Computed values

In experiments on InN (P63mc), the Vickers hardness is 11.2 GPa and the Debye temperature is 660 K (wurtzite, calorimetric, calorimetry). In experiments on InN (P63mc), the C44 is 55 GPa (film, grazing-incidence inelastic x-ray scattering). When wurtzite InN (P63mc) is calculated with PBE, the elastic constant C44 is 47.41 GPa, the Poisson's ratio (Hill average) is 0.311, the Vickers hardness (empirical estimate) is 8.099 GPa, the longitudinal speed of sound in a polycrystal is 5.404 km/s, the transverse speed of sound in a polycrystal is 2.829 km/s and the elastic Debye temperature is 374.2 K.

Measurements on BP (phase not stated) find a band gap of 2.1 eV (indirect, approximate). When wurtzite BP is calculated with PBE, the calculated band gap is 1.18 eV.

When rhombohedral Ge2BiSbTe5 (R3m) is calculated with rev-vdW-DF2, the lattice constant a is 4.260 Å, the lattice constant c is 53.77 Å, the density is 6.566 g/cm³ and the mean distance to the nearest neighbour is 2.966 Å.

When orthorhombic PtAgCuAl (Pmmm) (+1% biaxial strain parallel to (001)) is calculated with EAM (force field) (remark: doubtful: it relaxed to a cell whose proportions differ from the given one's by over 8%), the volume is 14.7 Å³ per atom.

In the lab, NiPt (P4/mmm) shows a formation enthalpy of -19 kJ/mol (298 K, calorimetry). We ran r2SCAN on NiPt (P-6m2) (remark: doubtful: it includes the strain energy of another functional's geometry) and found that its energy of formation is -0.03 eV per atom.

When orthorhombic VSi (Cmmm) (in the unit cell of TiSi) is calculated with AM05 (remark: without LO-TO splitting), the top optical phonon is 344 cm⁻¹.

When rhombohedral SrCu4As2 (R-3m) (-2% biaxial strain parallel to (0001)) is calculated with r2SCAN, the density of states within about 0.2 eV of the Fermi level is 0.242 states/eV per atom, the energy relative to the unstrained cell is 9.602 meV/atom and the mean in-plane stress, positive in tension is -4.350 GPa.

We ran PET-OMat-S (machine-learned potential) on orthorhombic NiCu3Al4 (Pmmm) and found that its lowest optical phonon at the zone centre (negative if imaginary) is 20.89 cm⁻¹.

When HfTiO4 (Pc) (-1% biaxial strain in the (010) plane) is calculated with PBEsol (remark: doubtful), the hole mass (harmonic mean over directions) is 2.071 m_e.

When W2S3Se (P-3m1) is calculated with MACE-MPA-0+D3(BJ) (machine-learned potential), the volume is 18.5 Å³ per atom.

We ran PBEsol on rhombohedral TlGa3AlP5 (R3m) and found that its hole mass (harmonic mean over directions) is 0.216 m_e.

We ran rev-vdW-DF2 on H (P63/mmc) (remark: doubtful) and found that its lattice constant a is 3.361 Å and its lattice constant c is 5.069 Å.

We ran PET-OMat-S (machine-learned potential) on tetragonal YScN2 (I4_1/amd) and found that its bulk modulus is 172 GPa.

We ran r2SCAN on trigonal CdAl2 (P-3m1) and found that its density of states within about 0.2 eV of the Fermi level is 0.319 states/eV per atom and its mean Fermi velocity is 12.70 10⁵ m/s.

We ran PBE on AuCu3Sn4 (P-3m1) and found that its lattice constant a is 4.245 Å, its lattice constant c is 10.44 Å, its density is 8.788 g/cm³, its mean distance to the nearest neighbour is 2.654 Å, its shortest distance from Au to its first shell of neighbours is 2.708 Å and its longest distance from Au to its first shell of neighbours is 2.864 Å.

We ran LDA on rutile VO2 (P42/mnm) and found that its net moment is 0.31 μB per atom.

When Pd4Se3S5 (R3) (-0.8% biaxial strain in the (0001) plane) is calculated with PET-OMAD-S (machine-learned potential), the volume is 17.6 Å³ per atom.

We ran r2SCAN+D3(BJ)-ATM on trigonal MgIn2HfO6 (P-3m1) (uniaxial strain ε = +1.5% along [11-20]) (remark: doubtful) and found that its hole mass (harmonic mean over directions) is 1.708 m_e.

We ran PBE on cubic Sc2AgSn (F-43m) (remark: doubtful: the cell is unstable against strain in DFT) and found that its elastic constant C11 is 22.26 GPa, its elastic constant C12 is 84.35 GPa and its elastic constant C44 is -56.66 GPa.

We ran PBE on AuBS2 (I-42d) and found that its mean electron mass is 0.21 electron masses.

We ran PBE+D3(BJ) on monoclinic FeZnAsCl (Cm) (+2.4% biaxial strain parallel to (001)) and found that its longest distance from Cl to its first shell of neighbours is 2.756 Å and its strain normal to the (001) plane is -3.860 %.

We ran PET-OMat-S (machine-learned potential) on tetragonal CdZn2P2 (P-42m) (5 GPa) and found that its volume is 19.3 Å³ per atom.

When hexagonal SbIn2Bi3 (P-6m2) is calculated with PBE, the volume is 32.4 Å³ per atom.

We ran LDA on orthorhombic WMn (Cmmm) and found that its net moment is 0.60 μB per atom.